{"compound": "uranium platinum germanide UPt₂Ge₂", "space_group": "P4/nmm", "method": "PBEsol", "atomic volume [Å^3/atom]": 18.1}
{"compound": "C₁₆H₆N₄O₄", "space_group": "P2₁", "system": "P = 6 GPa", "observed": "C16H6N4O4 (P21) at ambient pressure: volume 10.83 Å³/atom (100 K, diffraction)", "method": "rVV10", "atomic volume [Å^3/atom]": 8.8}
{"compound": "copper(II) metasilicate (CuSiO₃)", "space_group": "Pmma", "system": "ε_biax = -0.8% in the (001) plane", "observed": "unstrained CuSiO3 (R-3): volume 15.50 Å³/atom (diffraction)", "method": "r2SCAN+D3(BJ)", "remark": "not the ground state", "atomic volume [Å^3/atom]": 11.1}
{"compound": "ZnBe₂S₂Se", "space_group": "Cmc2₁", "method": "MACE-MPA-0 (machine-learned potential)", "atomic volume [Å^3/atom]": 17.2}
{"compound": "strontium gallium tantalum oxide SrGaTaO₅", "space_group": "C2/c", "method": "HSE06", "atomic volume [Å^3/atom]": 13.7}
{"compound": "Ce-Ir-Al-Ga compound CeIrAl₄Ga₂", "space_group": "P4/mmm", "method": "r2SCAN-L", "atomic volume [Å^3/atom]": 18.3}
{"compound": "Ti-Ir-Co-Cu compound TiIrCoCu", "space_group": "F4̄3m", "method": "MS-PBEl", "atomic volume [Å^3/atom]": 13.1}
{"compound": "zirconium tantalum molybdenum carbide ZrTa₂Mo₂C₅", "space_group": "C2/m", "method": "PBEsol", "atomic volume [Å^3/atom]": 11.0}
{"compound": "Ni5GaP", "space_group": "P4/mmm", "system": "+2% biaxial strain in the (100) plane", "method": "LDA", "atomic volume [Å^3/atom]": 11.0}
{"compound": "IrCuAl2", "space_group": "Cmme", "system": "at 1.5 GPa", "method": "HSE12s+SOC", "atomic volume [Å^3/atom]": 13.1}
{"compound": "C₁₀H₆I₂N₂O₄", "space_group": "P1̄", "method": "rVV10", "atomic volume [Å^3/atom]": 13.1}
{"compound": "Mo-Pt-Ni compound MoPt₄Ni₃", "space_group": "I4/mmm", "method": "EAM (force field)", "atomic volume [Å^3/atom]": 13.4}
{"compound": "barium silver tin selenide BaAg₂SnSe₄", "space_group": "I4̄2m", "observed": "BaAg2SnSe4 (I222): volume 27.81 Å³/atom (298 K, diffraction)", "method": "MACE-MPA-0 (machine-learned potential)", "atomic volume [Å^3/atom]": 28.8}
{"compound": "silver gallium aluminum selenide AgGa₄AlSe₈", "space_group": "P4̄2m", "method": "MS2", "atomic volume [Å^3/atom]": 25.0}
{"compound": "Mg-Gd-Ag compound Mg₂GdAg", "space_group": "I4/mmm", "system": "P = 4.5 GPa", "method": "PBEsol", "atomic volume [Å^3/atom]": 19.8}
{"compound": "Ca3Ni8Sn", "space_group": "R3m", "system": "at 5 GPa", "method": "SOGGA", "atomic volume [Å^3/atom]": 13.7}